{"compound": "Sb2Se2Te", "space_group": "R-3m", "system": "+1% biaxial strain in the (0001) plane", "method": "DFT (LDA)", "remark": "doubtful: the gap is so narrow that the bands may be crossed or inverted", "calculated band gap [eV]": 0.0}
{"compound": "WReO₆", "space_group": "#123", "system": "at 12 GPa", "method": "DFT-r2SCAN", "average DOS within approximately ±0.2 eV of the Fermi level [states/eV per atom]": 0.153}
{"compound": "WS₂", "space_group": "#194", "experimental value": "highest zone-centre phonon = 438.3 cm⁻¹ (powder, 300 K, infrared reflectance)", "method": "PET-OMat-S+D3(BJ) (machine-learned potential)", "remark": "without LO-TO splitting", "highest Γ-point phonon frequency [cm-1]": 436}
{"compound": "Cd₃SeTe₂", "space_group": "#156", "system": "+0.5% uniaxial strain along [1-100]", "method": "PBE0@PBE", "calculated min. direct gap [eV]": 1.589}
{"compound": "CaAl₂Pb₂", "space_group": "#164", "method": "DFT-PBE", "average DOS within approximately ±0.2 eV of the Fermi level [states/eV per atom]": 0.197}
{"compound": "SnSSe", "system": "sheet, +2.4% uniaxial strain along a shortest lattice vector", "method": "optB88-vdW", "average electron effective mass [m_0]": 0.37}
{"compound": "PtAgCuAl", "space_group": "Pmmm", "method": "PET-MAD-S 1.6 (machine-learned potential)", "mean atomic volume [Å³/atom]": 14}
{"compound": "TaMoN", "space_group": "#129", "experimental value": "volume = 12.34 Å³/atom (diffraction)", "method": "DFT-PBEsol", "mean atomic volume [Å³/atom]": 12}
{"compound": "SnGeSi₁₄", "space_group": "#111", "method": "DFT-PBE", "a-axis length [Å]": 5.556, "unit cell dimension c [Å]": 11.11, "density [g/cm³]": 2.830, "mean nearest-neighbour distance [Å]": 2.392}
{"compound": "AgPd₂AuSb₂", "space_group": "#156", "method": "MACE-MPA-0 (machine-learned potential)", "mean atomic volume [Å³/atom]": 19}
{"compound": "Al₂NP", "space_group": "#156", "system": "+2.25% shear strain between [0001] and [1-100]", "method": "DFT-r2SCAN", "minimum optical phonon frequency ω_min at the Γ point (imaginary modes negative) [cm-1]": 159.5}
{"compound": "Ti₂ZrS₃Se₃", "space_group": "#156", "method": "rev-vdW-DF2", "a-axis length [Å]": 3.531, "unit cell dimension c [Å]": 17.64, "density [g/cm³]": 4.532, "mean nearest-neighbour distance [Å]": 2.532, "shortest bond length from Zr to its first coordination sphere [Å]": 2.658, "maximum distance from Zr to its first-shell neighbors [Å]": 2.661}